{"formula": "HfRu4Zn2Ge", "sg": "P4/mmm", "xc": "r2SCAN", "C33 [GPa]": 316.8, "C44 [GPa]": 118.6, "Voigt-Reuss-Hill Poisson ratio ν_VRH": 0.303, "longitudinal acoustic velocity (polycrystalline average) [km/s]": 5.478, "speed of sound (shear waves, polycrystal) [km/s]": 2.913, "elastic Debye temperature θD [K]": 399.9}
{"formula": "Ca₄TeSF₄", "sg": "#65", "case": "under uniaxial strain of +2.4% in the [010] direction, other dimensions fixed", "xc": "B3PW91", "calculated energy gap [eV]": 3.64}
{"formula": "MgZrIrCo", "sg": "#216", "xc": "PBEsol", "density of electronic states g(E) within roughly 0.4 eV on either side of the Fermi level [states/eV per atom]": 0.489}
{"formula": "AsF₃", "sg": "#40", "xc": "GW (G0W0 from r2SCAN)", "strong-absorption onset (α = 10 μm⁻¹) [eV]": 9.440, "imaginary part of the refractive index at 589 nm": 0.000}
{"formula": "LaFe₂Ga", "sg": "#194", "xc": "r2SCAN", "remark": "doubtful: two programs disagree under PBEsol", "density of electronic states g(E) within roughly 0.2 eV on either side of the Fermi level [states/eV per atom]": 0.645, "spin polarization around the Fermi energy [%]": 2.56, "maximum atom-resolved spin moment [μB]": 2.583}
{"formula": "Cs₂Rb₂KCuSb₂", "sg": "#166", "xc": "r2SCAN", "remark": "doubtful", "hole conductivity effective mass (directional harmonic mean) [mₑ]": 1.821}
{"formula": "Mg₄HgO₅", "sg": "#12", "xc": "r2SCAN", "hole conductivity effective mass (directional harmonic mean) [mₑ]": 2.329}
{"formula": "GaSF", "sg": "#156", "xc": "LDA", "hole conductivity effective mass (directional harmonic mean) [mₑ]": 1.597}
{"formula": "Cd₅HgS₅Te", "sg": "#156", "case": "under 4 GPa", "xc": "HSE06", "calculated lowest direct band-gap energy E_dir [eV]": 0.460}
{"formula": "chalcopyrite CuGaTe₂", "case": "under uniaxial strain of +3% in the [100] direction", "xc": "LDA", "hole conductivity effective mass (directional harmonic mean) [mₑ]": 0.087, "total energy per atom referenced to zero strain [meV atom⁻¹]": 3.770, "σ_uniaxial (tensile > 0) [GPa]": 1.599, "experiment": "CuGaTe2 (I-42d): hole mass = 0.65 m_e (powder, doped, 300 K, density-of-states mass from measured Seebeck and Hall data)"}
{"formula": "W2Mo2NbCrC6", "sg": "Cm", "case": "-2.4% biaxial strain in the (001) plane", "xc": "HISS", "atomic volume [Å³ per atom]": 9.6}
{"formula": "NaTaO3", "sg": "Cmcm", "xc": "r2SCAN", "atomic volume [Å³ per atom]": 11.8, "experiment": "NaTaO3 (Pnma): volume = 11.74 Å³/atom (diffraction)"}
{"formula": "La₂RuFeSi₄", "sg": "#38", "xc": "PBEsol", "calculated energy gap [eV]": 0.00}
{"formula": "Y₂Co₃RuGe₄", "sg": "#115", "xc": "MS0", "remark": "doubtful", "density of electronic states g(E) within roughly 0.2 eV on either side of the Fermi level [states/eV per atom]": 0.430}
{"formula": "HgMg₅Se₄Te₂", "sg": "#156", "xc": "PET-OMat-S (machine-learned potential)", "Hill-averaged shear modulus GH [GPa]": 13.13, "Young's modulus E in the Hill approximation [GPa]": 35.48, "C11 [GPa]": 58.59, "C12 [GPa]": 32.81, "C13 [GPa]": 27.96, "C33 [GPa]": 61.95}
{"formula": "KBaP", "sg": "#216", "case": "+2.4% isotropic strain within the (110) plane", "xc": "LDA", "effective mass of electrons [mₑ]": 0.24}
{"formula": "Ga6AlAsSb6", "sg": "R3m", "case": "+2% biaxial strain in the (0001) plane, other dimensions held", "xc": "r2SCAN", "average distance from each atom to its closest neighbor [Å]": 2.643, "shortest As–neighbor distance in the first coordination shell [Å]": 2.474, "largest As–ligand distance in the first coordination shell [Å]": 2.630}
{"formula": "monoclinic W₁₈O₄₉", "case": "-0.75% isotropic strain within the (001) plane", "xc": "PET-MAD-S 1.6 (machine-learned potential)", "total energy per atom referenced to zero strain [meV atom⁻¹]": 2.019, "mean in-plane normal stress in the tension-positive convention [GPa]": -3.333}
{"formula": "Ni₃Fe", "sg": "#47", "xc": "RPA@PBEsol", "remark": "doubtful: it includes the strain energy of another functional's geometry", "heat of formation [eV/atom]": -0.06}
{"formula": "CsKGe₂H₆", "sg": "#6", "xc": "HSE06", "calculated lowest direct band-gap energy E_dir [eV]": 3.229, "Hill-averaged shear modulus GH [GPa]": 5.48, "Young's modulus E in the Hill approximation [GPa]": 13.83, "Voigt-Reuss-Hill Poisson ratio ν_VRH": 0.262, "longitudinal acoustic velocity (polycrystalline average) [km/s]": 2.522, "speed of sound (shear waves, polycrystal) [km/s]": 1.431}
{"formula": "V₅Ir", "sg": "#65", "case": "+1.5% isotropic strain within the (100) plane", "xc": "PBEsol", "atomic volume [Å³ per atom]": 13.3}
{"formula": "Cd₃HgSeS₃", "sg": "#44", "xc": "MACE-MPA-0 (machine-learned potential)", "heat of formation [eV/atom]": -0.52}
{"formula": "RuIrNi₃Al₅", "sg": "#2", "case": "P1̄ ordering, 67% unlike pairs", "xc": "HSE06", "calculated energy gap [eV]": 0.00}
{"formula": "MoWCo4Ni2", "sg": "Cmmm", "xc": "r2SCAN+rVV10", "atomic volume [Å³ per atom]": 11.3}